inverse perovskite Sr3GeO [Pnma], (001) surface, 10.6 Å film / r²SCAN / surface energy γ 0.64 J m⁻²
rhombohedral Mg6In8Ga [R-3], (0001) surface, 12.2 Å film / WC (remark: doubtful) / electronic density of states near the Fermi level (within about 0.2 eV) 0.353 states/eV per atom
monoclinic MgCd2ZnTe4 [Cm] / HSE06 / electron band mass 0.13 m_0
triclinic Pb4Sn3S2Te5 [P1] / PBEsol / a-axis lattice constant 4.402 angstrom / b lattice parameter 9.870 angstrom / lattice parameter c 10.79 angstrom
La3CoBi [I4/mcm], (100) surface, 3.7 Å film / HSE06 (remark: doubtful) / electronic density of states near the Fermi level (within about 0.2 eV) 0.329 states/eV per atom
cubic Rh3Ga [Pm-3m], (111) surface, 6.6 Å film / PBEsol / vacuum work function 4.99 eV
tetragonal La2Ir2Pt2P3 [I-4m2] / optPBE-vdW / electronic density of states near the Fermi level (within about 0.4 eV) 0.389 states/eV per atom
monoclinic PdNiAu2Sn4 [P2/m] / r²SCAN / a-axis lattice constant 5.487 angstrom / b lattice parameter 4.151 angstrom / lattice parameter c 7.189 angstrom
MgSc2N [P63/mmc], (10-10) surface, 11.1 Å film / r²SCAN / electronic density of states near the Fermi level (within about 0.2 eV) 0.825 states/eV per atom
TiMnO4 [I-4m2], V substituting for Mn, 1 in 5 / PBEsol+U / net spin magnetic moment per cell 13 μ_B / highest spin magnetic moment among all atomic sites 3.281 μ_B
Ti3CuAl2 [P2/m], (001) surface, 20.5 Å film / r²SCAN / vacuum work function 4.25 eV
tetragonal NbPd12Sn3 [P4/mmm], neutral V_Pd (site 4 of 5), 32-atom cell, from the pure elements / MACE-MPA-0 (machine-learned potential) / formation enthalpy 1.67 eV
rhombohedral MnPt2Sn4 [R-3m] / LDA (remark: doubtful: it includes the strain energy of another functional's geometry) / formation enthalpy -0.21 eV/atom
inverse trirutile Cr2WO6 [P42/mnm], neutral Cr vacancy, 36-atom cell, from the pure elements / HSE06 (remark: not the ground state; doubtful: it includes the strain energy of another functional's geometry) / formation enthalpy 8.93 eV
orthorhombic Ca2VO3 [Immm], Cl_O (site 1 of 2), 1 in 24 / r²SCAN+D3(BJ)-ATM / net spin magnetic moment per cell 1 μ_B / highest spin magnetic moment among all atomic sites 2.705 μ_B
K5CoSeO2 [P4/mmm] / r²SCAN+rVV10 / highest spin magnetic moment among all atomic sites 1.759 μ_B
monoclinic Sr4Bi2O [P21/m], neutral V_Sr (site 3 of 3), 28-atom cell, from the pure elements / r²SCAN / formation enthalpy 3.30 eV
Rb2PdN2O4Cl2 [Cmce] / PET-OMat-S (machine-learned potential) / V/N 21.9 Å^3/atom; vs experiment: volume 20.71 Å³/atom (diffraction)
orthorhombic La2FeGe4 [Amm2] / MACE-MPA-0 (machine-learned potential) (remark: without LO-TO splitting) / highest Γ-point phonon frequency 263 cm-1
monoclinic SnGe4Si [Cm], (010) surface, 8.2 Å film, hydrogen-capped / HSE06 / calculated band gap 1.67 eV
hexagonal Sc6ZnSb2 [P-62m] / revTPSS / electronic density of states near the Fermi level (within about 0.4 eV) 1.246 states/eV per atom
cubic CoAgAl2 [Fm-3m] / PBEsol / compression modulus 148 GPa
tetragonal Ta4GaP [P4/mcc], Al_Ga, 1 in 4 / MACE-MPA-0 (machine-learned potential) / ΔE_sub 0.15 eV
tetragonal NdZnAsO [P4/nmm] / EV93 / magnetic moment per atom 0.75 μB/atom